DFT results

| Compound | Space group | Method | Remark | Volume per atom [Å³ per atom] | measured |
|---|---|---|---|---|---|
| PdCo5FeMn | P4/mmm | PET-OMat-S (machine-learned potential) | - | 11.7 | - |
| Nb2O5 (niobium(V) oxide) | C2/m | DFT-PBE | doubtful | 18.2 | Nb2O5 (C2/c): volume = 11.91 Å³/atom (diffraction) |